According to r²SCAN, orthorhombic Nb2PdPtSi2 in Pmn21 has a N(E) within ~0.4 eV of E_F of 0.528 states/eV per atom. According to rev-vdW-DF2, WMoTe4 in C2/m (+1.5% uniaxial strain along [010]) has a mean atomic volume of 25.6 Å³/atom. According to LAK, tetragonal Co2NiRu in P4/mmm has a calculated E_gap of 0.00 eV. According to GGA-PBE, monoclinic Co2NiRuSi8 in C2/m (under 12 GPa pressure) has a maximum distance from Ni to its first-shell neighbors of 2.335 Å and a volume change of -5.909 %. At the PBE+D3(BJ) level, a sheet of Bi2Se3 shows a formation enthalpy of -0.33 eV atom⁻¹. According to GGA-PBE, hexagonal CSi in P63/mmc (uniaxially strained by +1% along [11-20]) (remark: without LO-TO splitting) has a highest-frequency Γ mode without LO–TO splitting of 759 cm^-1. As measured, unstrained CSi (3-layer polytype, F-43m) has a highest zone-centre phonon of 795 cm⁻¹ (Raman). At the GW (G₀W₀@LDA) level, cubic HfO4Si in F-43m shows a calculated E_gap of 7.31 eV. Experimentally, HfO4Si (amorphous) has a band gap of 6.0 eV. At the GGA-PBEsol level, CaFe2S4 in I41/amd shows a largest atomic spin magnetic moment of 1.349 μ_B. According to GGA-PBEsol, wurtzite AsIn ((0001)-plane biaxial strain: -1%) has a ΔE vs. the undeformed cell of 2.086 meV atom⁻¹ and an average in-plane stress (σ_xx + σ_yy)/2 (tensile > 0) of -1.205 GPa. According to r²SCAN, rhombohedral SSeTa in R3m has a N(E) within ~0.2 eV of E_F of 0.747 states/eV per atom and an avg. Fermi velocity v_F of 2.747 10⁵ m/s. At the GGA-PBEsol level, tetragonal Fe3Ni2 in P4/mmm ((001)-plane biaxial strain: -2%) shows a mean atomic volume of 10.6 Å³/atom. According to GGA-PBE, GeSi3O8 in P321 (remark: doubtful: it includes the strain energy of another functional's geometry) has a formation enthalpy of -2.46 eV atom⁻¹. At the GGA-PBE level, rhombohedral GaInO3 in R-3 shows a G_VRH of 68.60 GPa, a Hill-averaged Young's modulus of 181.6 GPa, a single-crystal elastic constant C11 of 295.8 GPa, a single-crystal elastic constant C12 of 144.0 GPa and a single-crystal elastic constant C13 of 104.8 GPa. According to GGA-PBE, rhombohedral Pb5S2Se3 in R-3m (uniaxially strained by +1.5% along [11-20]) has a mean atomic volume of 29.0 Å³/atom. At the r²SCAN level, rhombohedral MgPb4Se3Te2 in R3m (remark: doubtful: it includes the strain energy of another functional's geometry) shows a formation enthalpy of -0.72 eV atom⁻¹. According to r²SCAN, trigonal Al2As3In in P3m1 has a single-crystal elastic constant C33 of 139.2 GPa, a single-crystal elastic constant C44 of 33.74 GPa, a ν_H of 0.265, a H_V (empirical estimate) of 5.822 GPa, a polycrystalline longitudinal sound velocity of 5.220 km/s and a shear sound speed (polycrystalline) of 2.953 km/s.